Calculated properties

In experiments on Fe (Im-3m), the ordered moment is 2.2 μB (for Fe, neutron scattering). When bcc iron is calculated with revPBE+D3, the spin moment per Fe atom is 2.19 μ_B.
When SrHI3O9 [P21/c, No. 14] is calculated with PBE0, the cell length a is 7.114 Å, the lattice parameter b is 16.330 Å, the unit-cell edge length c is 7.444 Å and the crystallographic angle β is 92.59 degrees.
Measurements on Hg3AsS4Cl (P63mc) find a = 7.45, c = 9.022 Å (single crystal, 293 K, single-crystal X-ray diffraction). When Hg3AsS4Cl [P63mc, No. 186] is calculated with optB88-vdW, the cell length a is 7.585 Å and the unit-cell edge length c is 9.014 Å.
When AuSrSi3 (I4mm) is measured, the Debye temperature is 410 K (polycrystal, calorimetric, low-temperature specific heat). When AuSrSi3 [I4mm, No. 107] is calculated with DFT (r2SCAN), the v_L is 4.90 km s⁻¹, the shear sound velocity is 2.71 km s⁻¹ and the θ_D is 333 K.
When YAG (YAG) [Ia-3d, No. 230] is calculated with BLYP (remark: the highest of several), the ν_LO(Γ) is 806 cm-1.
Measurements on SnCaSiO5 (C2/c) find a volume of 12.17 Å³/atom (diffraction). We ran DFT-PBEsol on malayaite (SnCaSiO5) and found that its volume per atom is 12 Å^3/atom.
As measured, Ti2O3 (R-3c) has a longitudinal speed of sound of 8.535 km/s (α-Al2O3 type, 296 K, Hill average of single-crystal constants, ultrasonic pulse), a transverse speed of sound of 4.543 km/s (α-Al2O3 type, 296 K, Hill average of single-crystal constants, ultrasonic pulse) and a Debye temperature of 689.6 K (α-Al2O3 type (trigonal), single crystal, 300 K, from elastic constants, from Hill average moduli, ultrasonic pulse). We ran revPBE on alpha-titanium(III) oxide and found that its v_L is 8.39 km s⁻¹, its shear sound velocity is 4.37 km s⁻¹ and its θ_D is 660 K.
In experiments on Cs2AgBiBr6 (Fm-3m), the Young's modulus is 22.6 GPa, the C11 is 44.5 GPa (by inelastic x-ray scattering, on a single crystal) and the C12 is 19.4 GPa (single crystal, 293 K, Brillouin light scattering). We ran optB88-vdW on elpasolite cesium silver bismuth bromide and found that its aggregate shear modulus is 9.74 GPa, its Young's modulus of a randomly oriented polycrystal is 25.9 GPa, its isotropic Poisson's ratio is 0.332, its single-crystal elastic constant C11 is 44.8 GPa, its single-crystal elastic constant C12 is 16.2 GPa and its single-crystal elastic constant C13 is 16.2 GPa.
Measurements on CdP4 (P21/c) find a band gap of 1.0 eV (monoclinic). We ran an optimally tuned hybrid with spin-orbit coupling on cadmium tetraphosphide [P21/c, No. 14] (on the r2SCAN structure) and found that its theoretical electronic band gap is 1.0 eV.
Experiment gives Ru (P63/mmc) a C33 of 624.2 GPa (hcp), a C44 of 181 GPa (hcp, 300 K) and a C66 of 191.3 GPa (hcp, single crystal, 173 K). When hcp ruthenium is calculated with PBE+D3, the single-crystal elastic constant C33 is 690 GPa, the single-crystal elastic constant C44 is 200 GPa and the single-crystal elastic constant C66 is 208 GPa.
In the lab, LiBaF3 (Pm-3m) shows a = 3.995 Å. When LiBaF3 [Pm-3m] is calculated with DFT (LDA), the cell length a is 3.888 Å.
When Cd2SiO4 [Fddd] is calculated with DFT (LDA), the theoretical electronic band gap is 1.7 eV.